Computed values

formula & symmetry & case & functional & result & measured \\
\hline
double perovskite strontium aluminum niobate & - & - & HSE06 & calculated band gap 4.48 eV & - \\
orthorhombic TiGaSi & #63 & - & PBEsol & resistivity at 300 K 19.3 μΩ cm & - \\
Mo2Ru3Ir2Rh & Amm2 & - & r2SCAN & volume 14.1 Å³/atom & - \\
orthorhombic Y$_4$GaN$_5$ & #71 & - & r2SCAN & hole mass (harmonic mean over directions) 0.454 m_e & - \\
orthorhombic GeAl$_2$O$_4$ & #40 & - & r2SCAN & volume 13.7 Å³/atom & - \\
NbWSi & Fmmm & - & r2SCAN & formation energy -0.38 eV/atom & - \\
cubic copper(II) sulphide & #216 & - & MACE-MPA-0 (machine-learned potential) & volume 18.0 Å³/atom & CuS (P63/mmc): volume 16.82 Å³/atom (55 K, diffraction) \\
rhombohedral MgZn$_4$Se$_5$ & #160 & - & PBEsol & bulk modulus 61 GPa & - \\
monoclinic SrMg$_2$Zn$_2$ & #12 & - & PBEsol & density of states within about 0.2 eV of the Fermi level 0.634 states/eV per atom; shear modulus (Hill average) 14.50 GPa; Young's modulus (Hill average) 38.35 GPa; Drude plasma energy (mean over directions) 5.266 eV; resistivity times mean free path, ρλ (mean over directions) 12.05 10⁻¹⁶ Ω m²; Poisson's ratio (Hill average) 0.322 & - \\
tetragonal K$_3$H$_2$F & #139 & - & r2SCAN & volume 20.9 Å³/atom & - \\
trigonal BaPtBiO$_6$ & #149 & uniaxial [11$\bar{2}$0] strain of -0.5% & MS2 & density of states within about 0.2 eV of the Fermi level 0.880 states/eV per atom & - \\
ScTiP2 & R-3m & - & PBEsol & lowest optical phonon at the zone centre (negative if imaginary) 205.8 cm⁻¹ & - \\